{"compound": "GdRu2Sb", "space_group": "Fm-3m", "method": "DFT (r2SCAN)", "remark": "the magnetic order is undecided", "largest atomic moment [μB]": 7.00, "magnetisation [T]": 0.00, "lead of parallel spins over the best other order [meV per magnetic atom]": -2}
{"compound": "Cu4MnGd", "space_group": "No. 216", "method": "DFT (r2SCAN)", "bulk modulus [GPa]": 107}
{"compound": "MoSr3O6", "space_group": "No. 14", "method": "hybrid DFT (HSE06)", "calculated least direct gap [eV]": 3.72}
{"compound": "Bi2Mg2Ba", "space_group": "No. 62", "system": "temperature: 600, bands: hse06, carriers: electrons, doping: 19", "method": "AMSET without the carriers' screening of phonons (r2SCAN's bands fitted to HSE06's, with spin-orbit coupling)", "mobility of electrons at 600 K by AMSET [cm²/(V s)]": 38, "mobility of electrons at 600 K by AMSET along the second-best axis [cm²/(V s)]": 15, "share of polar phonons in the pure crystal's scattering of electrons at 600 K [%]": 96, "rate at which polar phonons scatter electrons in the pure crystal at 600 K [per ps]": 121.0, "mobility with 10¹⁹ electrons per cm³ at 600 K by AMSET [cm²/(V s)]": 36, "conductivity with 10¹⁹ electrons per cm³ at 600 K by AMSET [S/cm]": 57}
{"compound": "PdTl2As4Se6S2", "space_group": "No. 2", "system": "temperature: 300", "method": "r2SCAN+rVV10", "lattice thermal conductivity in its best direction at 300 K by the Boltzmann equation in r2SCAN [W/(m K)]": 0.64, "mean lattice thermal conductivity with one isotope of each element at 300 K by the Boltzmann equation in r2SCAN [W/(m K)]": 0.46, "share of the heat-carrying phonons' scattering that is by four-phonon collisions at 300 K by the Boltzmann equation in r2SCAN [%]": 16.3, "free path beyond which half of the heat is carried at 300 K by the Boltzmann equation in r2SCAN [nm]": 7.8, "lattice thermal conductivity along a at 300 K by the Boltzmann equation in r2SCAN [W/(m K)]": 0.64, "lattice thermal conductivity along b at 300 K by the Boltzmann equation in r2SCAN [W/(m K)]": 0.40}
{"compound": "Ru3FeSi4", "space_group": "No. 166", "method": "phonons alone in r2SCAN, at 300 K", "mean free path of electrons at 300 K in r2SCAN [nm]": 45.4}
{"compound": "AlSiP3", "space_group": "No. 62", "method": "DFT (r2SCAN)", "volume [Å³/atom]": 17.8, "experiment": "volume = 17.61 Å³/atom (diffraction)"}
{"compound": "GaInPtCa2As3", "space_group": "No. 164", "system": "(01-15) surface", "method": "r2SCAN+rVV10", "surface energy [J/m2]": 0.85}